formula; space group; case; functional; remark; result; experiment
Al₆Mn₆Zr; #71; -; PBE; -; formation energy from the elements -0.27 eV atom⁻¹; -
AlGaY₃N₅; #8; -; MACE-MPA-0 (machine-learned potential); -; lowest zone-centre optic mode frequency (negative when imaginary) 100.7 cm-1; -
GaCu₂ScO₄; #164; +0.8% strain applied along the [0001] axis; PBE+U; -; average volume per atom 12.4 Å³ per atom; -
cobalt(II) aluminate spinel; -; +1.2% (001) biaxial strain; PBEsol; -; average volume per atom 9.5 Å³ per atom; -
Zn2SSe; P3m1; at 1.5 GPa; PBEsol; without LO-TO splitting; highest phonon wavenumber at q = 0 (without LO–TO splitting) 311 cm-1; -
MnCuAsBr; P3m1; at 4 GPa; PBEsol; -; "unit-cell parameter a 3.559 angstrom; lattice constant c 6.271 angstrom; ρ_calc 6.597 g cm⁻³; average nearest-neighbor distance 2.500 angstrom; ⟨d⟩ from the Cu site to its 7 NNs 2.608 angstrom"; -
zirconium monophosphide (ZrP); #194; using the ZrAs cell parameters; PBEsol; -; N(E) within ~0.2 eV of E_F 0.321 states/eV per atom; -
BaVS3; P63/mmc; -; PBEsol; -; total magnetic moment per atom 0.14 Bohr magnetons per atom; -
vacancy-ordered double perovskite Cs2PtCl6; Fm-3m; -0.5% uniaxial strain along [111]; WC; -; average electron effective mass 0.88 m₀; -
SiGe; #186; -3% (11-20) biaxial strain; GFN1-xTB (tight binding); -; computed E_gap 0.00 eV; Si0.5Ge0.5 (alloy, amorphous): optical gap = 1.43 eV (film, hydrogenated a-Si,Ge:H, about 50 at.% Ge, magnetron sputtered, Tauc plot)
A15 V3Au; Pm-3n; -; PBEsol; -; "unit-cell parameter a 4.825 angstrom; ρ_calc 10.34 g cm⁻³; average nearest-neighbor distance 2.484 angstrom"; a = 4.876 Å (A15)
CdMg₃Ge₂Si₂N₈; #1; using the Mg₃ZnGe₂Si₂N₈ cell parameters; PBE; -; computed E_gap 2.52 eV; -
MoWS₄; -; freestanding sheet, -1.5% uniaxial strain along the shortest lattice vector; PBE; -; electron affinity 4.02 eV; -
CuPt; #187; -; EAM (force field); -; average volume per atom 12.7 Å³ per atom; -
AgS; C2/c; -; LDA; -; "ρ_calc 6.423 g cm⁻³; average nearest-neighbor distance 2.401 angstrom; unit-cell parameter a 6.060 angstrom; cell parameter along the b axis 4.055 angstrom; lattice constant c 6.166 angstrom; ∠(a, c) of the conventional cell 107.2 deg"; -
Ta₂ScLuO₈; #3; +0.8% (001) biaxial strain; PBE; -; computed E_gap 4.08 eV; -
SnTi₂ZrTe₈; #12; -2.25% strain applied along the [010] axis; PBE+D3(BJ); -; average volume per atom 27.9 Å³ per atom; -
AlCrB₃; #8; -; PW91; -; computed E_gap 0.00 eV; -
Zn₃S₂Se; #156; -2.4% (11-20) biaxial strain; GW (G₀W₀@PBEsol); -; computed E_gap 2.35 eV; -
strontium aluminum niobate (Sr₂AlNbO₆); #123; -; PBE; doubtful; hole conductivity effective mass (directional harmonic mean) 1.248 m₀; -
cubic strontium titanium trioxide; -; -0.5% (001) biaxial strain; rigid-ion Morse (force field); -; average volume per atom 12.0 Å³ per atom; unstrained SrTiO3 (Pm-3m): volume = 11.91 Å³/atom (diffraction)
silicon(IV) oxide (SiO₂); #19; -1.5% (100) biaxial strain; PET-OMAD-S (machine-learned potential); -; average volume per atom 14.3 Å³ per atom; unstrained SiO2 (P212121): volume = 15.57 Å³/atom (diffraction)
HfTiO₄; #216; -; PBEsol+D3(BJ)+SOC; -; computed lowest direct bandgap 4.092 eV; -
PbBi₂Ca; #123; +1% strain applied along the [100] axis; r2SCAN; -; computed E_gap 0.00 eV; -